Simulation summary

## fluorite-type cobalt disilicide
SevenNet-l3i5 (machine-learned potential) results
volume: 12.9 Å³/atom
experimental value: volume 12.87 Å³/atom (diffraction)

## copper scandium gallium oxide Cu2ScGaO4 [P-3m1]
DFT (PBE) results
volume: 12.2 Å³/atom

## SnO2 (tin(IV) oxide) [P3221]
SevenNet-l3i5 (machine-learned potential) results
volume: 18.0 Å³/atom
experimental value: SnO2 (P42/mnm): volume 11.92 Å³/atom (diffraction)

## titanium tantalum niobium carbide Ti3Ta2NbC6 [P3m1], (0001) biaxial strain, ε = +1.6%
DFT (PBEsol) results
volume: 10.7 Å³/atom

## 6R-calcium disilicide [R-3m]
rVV10 results
volume: 22.2 Å³/atom
experimental value: CaSi2 (P-3m1): volume 22.25 Å³/atom (diffraction)

## yttrium scandium oxide YSc3O6 [R3], uniaxially strained by +2.4% along [0001]
DFT (PBEsol) results
volume: 12.7 Å³/atom

## scandium bismuth oxide ScBiO3 [Cc]
r2SCAN meta-GGA results
remark: doubtful
volume: 13.8 Å³/atom
experimental value: ScBiO3 (C2): volume 13.73 Å³/atom (diffraction)

## magnesium zinc oxide MgZnO2 [P3m1], (0001) biaxial strain, ε = +0.5%
rigid-ion Morse (force field) results
volume: 11.9 Å³/atom

## Hg2Be2S3Se [P3m1]
AM05 results
volume: 20.3 Å³/atom

## SnSi3Ge4 [Pmm2]
DFT (PBEsol) results
volume: 22.8 Å³/atom

## Pt2GeSi [Pmc21]
DFT-LDA results
volume: 15.2 Å³/atom

## cubic perovskite barium metatitanate, uniaxially strained by +1.5% along [001]
DFT (PBE) results
volume: 13.3 Å³/atom
experimental value: unstrained BaTiO3 (Pm-3m): volume 13.61 Å³/atom (diffraction)